Computed values

ordered Hf0.25Ti0.75O2 (Pm, #6); DFT (PBE) (remark: doubtful); hole effective mass m_h* harmonically averaged over directions 5.033 m_e
rocksalt hafnium(IV) carbide; DFT-LDA; VRH Poisson's ratio 0.204; v_L (polycrystal) 6.350 km/s; polycrystalline shear wave velocity 3.871 km/s; elastic-constant Debye temperature T_D 555.9 K [experiment: Poisson's ratio = 0.18 (cubic), Debye temperature = 552 K (NaCl type, from elastic constants)]
Zr6CN5 (C2/m, #12); optB88-vdW (remark: doubtful: it includes the strain energy of another functional's geometry); E_form -2.02 eV per atom
hexagonal gadolinium sesquioxide; rigid-ion Morse (force field); volume per atom 14.9 Å³/atom [experiment: Gd2O3 (Ia-3): volume = 15.70 Å³/atom (diffraction)]